Calculated properties

- Ba2LaAg5S6 (space group C2/m), +1.2% biaxial strain in the (001) plane: DFT-PBEsol a 13.94 angstrom, cell parameter along the b axis 4.275 angstrom, unit-cell parameter c 10.93 angstrom, ρ_calc 5.850 g/cm³, avg. NN distance r_NN 2.608 angstrom, minimum first-shell distance around Ag 2.386 angstrom; vs experiment: Ba2LaAg5S6 (C2/m): a = 13.909, b = 4.229, c = 11.213 Å (single crystal, 115 K, single-crystal X-ray diffraction, on the paper's own axes)
- KNbO3 (space group P4mm): DFT-PBEsol a 3.970 angstrom, unit-cell parameter c 4.061 angstrom, ρ_calc 4.670 g/cm³, avg. NN distance r_NN 2.097 angstrom, minimum first-shell distance around K 2.774 angstrom, largest K–ligand distance in the first coordination shell 2.907 angstrom; vs experiment: a = 3.997 Å (tetragonal perovskite); KNbO3 (perovskite type): density 4.62 g/cm³ (X-ray cell volume)
- orthorhombic CdSnSbBi (space group Pmm2, #25): DFT (LDA) (remark: doubtful: it relaxed to a cell whose proportions differ from the given one's by over 8%; without LO-TO splitting) maximum zone-center phonon frequency (no LO-TO splitting) 119 cm^-1
- orthorhombic HfWO5 (space group Pmn21, #31): DFT-PBEsol a 3.835 angstrom, cell parameter along the b axis 3.903 angstrom, unit-cell parameter c 13.21 angstrom, ρ_calc 7.430 g/cm³, avg. NN distance r_NN 1.893 angstrom, minimum first-shell distance around Hf 1.966 angstrom
- hexagonal Cd2AsF (space group P-6m2, #187): AM05 (remark: without LO-TO splitting) maximum zone-center phonon frequency (no LO-TO splitting) 253 cm^-1
- TaMo2N3 (space group P-3m1): PBE+SOC density of states within about 0.4 eV of the Fermi energy 0.432 states/eV per atom, total-energy difference E − E(ordered P-6m2) 1.029 meV atom⁻¹
- FeBi2SnO6 (space group Cm): r²SCAN+rVV10 (remark: not the ground state) calculated energy gap 0.00 eV
- rhombohedral SnSi3 (space group R-3m, #166): hybrid DFT (HSE06) calculated energy gap 0.43 eV
- monoclinic IrNi7Ge2Si6 (space group Pm, #6): MACE-MPA-0 (machine-learned potential) (remark: without LO-TO splitting) maximum zone-center phonon frequency (no LO-TO splitting) 387 cm^-1
- AuIn2Sn2 (space group C2/m), +1.5% shear strain between [001] and [010]: DFT-PBE avg. NN distance r_NN 2.995 angstrom, minimum first-shell distance around Au 2.957 angstrom, largest Au–ligand distance in the first coordination shell 3.367 angstrom
- rhombohedral La2ScAlO6 (space group R-3, #148), under biaxial strain of +0.8% in the (0001) plane: BLYP calculated energy gap 4.27 eV
- SnGeTe2 (space group R-3m): hybrid DFT (HSE06) calculated energy gap 0.32 eV